Calculated properties

PBE+D3(BJ) predicts that CuSnO2 (P4mm, no. 99) (remark: doubtful) has a c of 4.060 Å and a mean interlayer spacing ⟨d⟩ of 4.060 Å.

GGA-PBE gives Y2Sc3AlN6 (Pmmm, no. 47) (remark: doubtful: the gap is so narrow that the bands may be inverted) an electron effective mass m* of 0.21 m_0.

GGA-PBE predicts that Mn2CuAuIn8 (P422, no. 89) (remark: not the ground state) has a volumetric mass density of 8.355 g cm⁻³, an average nearest-neighbor distance of 2.813 Å, a unit-cell edge length a of 6.821 Å, a c of 5.507 Å, an average bond length from Cu to its 10 closest atoms of 2.825 Å and an average bond length from Au to its 10 closest atoms of 2.912 Å.

GGA-PBEsol gives GeWO5 (Cm, no. 8) (remark: doubtful) a hole effective mass mh* harmonically averaged over directions of 3.108 m_0.

PET-OMAD-S (machine-learned potential) gives the (110) surface of HfTi2N3 (I4/mmm) (4.3 Å film) a surface energy σ of 1.38 J/m².

r²SCAN predicts that Ge2N2O (Imm2, no. 44) has an average volume per atom of 13.8 Å³ per atom. In experiments on Ge2N2O (Cmc21), the volume is 13.68 Å³/atom (diffraction).

GGA-PBE gives the (0 1 0) face of W2Si3Ge (Amm2, no. 38) (slab thickness = 4.6 Å) (remark: doubtful) a N(E) within ~0.2 eV of EF of 0.783 states/eV per atom.

GGA-PBE predicts that Ge3N4 (I-43d, no. 220) (remark: doubtful) has an E_form of 0.02 eV/atom. As measured, Ge3N4 (phase not stated) has a formation enthalpy of -15.7 kcal/mol (298 K).

GGA-PBEsol gives the (0 1 0) face of CoWP (Pnma, no. 62) (slab thickness = 7.5 Å) a theoretical bandgap of 0.00 eV.

GGA-PBEsol gives InAlSb2 (P-4m2, no. 115) a theoretical maximum bandgap in the neighbourhood of the Fermi energy of 0.483 eV and a theoretical energy of the lowest unoccupied state relative to the highest occupied state of 0.483 eV.

LDA (VWN) predicts that a film, in (001) orientation, of Co (approximately 14 Å thick, with Rh on the outermost Co sites) has a N(E) within ~0.2 eV of EF of 1.508 states/eV per atom, a degree of spin polarisation around EF of -33.35 % and a max. atomic spin moment ms of 1.619 μ_B.

vdW-DF2 gives the (0001) surface of Co2Ni (P-3m1) (12.0 Å film) a net magnetic moment μ of 1.32 μB/atom.